- tetragonal FeCa2O3Br [P4/nmm]: HSE06+D3(BJ) (remark: not the ground state; doubtful: it includes the strain energy of another functional's geometry) E_form -2.5 eV atom⁻¹
- tetragonal Al8In [I4/mmm], In_Al× (next to 10 Al and 2 In), 27-atom host supercell: PBEsol (remark: doubtful) electronic density of states near the Fermi level (within about 0.4 eV) 0.440 states/eV per atom
- trigonal GaCu2Y3Mg3 [P31m], V_Cu×, 27-atom cell, μi = μi(pure element): HSE06 (remark: doubtful: it includes the strain energy of another functional's geometry) formation enthalpy 1.2 eV
- P, Te_P in a sheet, 1-in-48 replacement: HSE06 calculated widest gap in the density of states around EF 0.960 eV, calculated E_LUMO − E_HOMO 0.000 eV
- cubic InMgLi2 (110) [Fm-3m], d_slab = 9.4 Å: PBEsol calculated band gap 0.0 eV
- orthorhombic SnNiCuAg [Ama2], Au_Cu, 1-in-8 replacement: HSE06 electronic density of states near the Fermi level (within about 0.4 eV) 0.310 states/eV per atom
- tetragonal Co2WNb3 [P4/mmm]: optB88-vdW (remark: doubtful: the result may owe much to the strain of another method's geometry) degree of spin polarisation around EF 10.37 %, largest atomic spin magnetic moment 1.262 Bohr magnetons
- cubic Fe4TaSc [F-43m]: r2SCAN+rVV10 electronic density of states near the Fermi level (within about 0.4 eV) 0.533 states/eV per atom, degree of spin polarisation around EF 6.51 %, largest atomic spin magnetic moment 2.444 Bohr magnetons; vs expt.: Fe4TaSc (alloy, P63/mmc): ordered moment = 0.32 μB (for Fe, 1.5 K, neutron powder diffraction)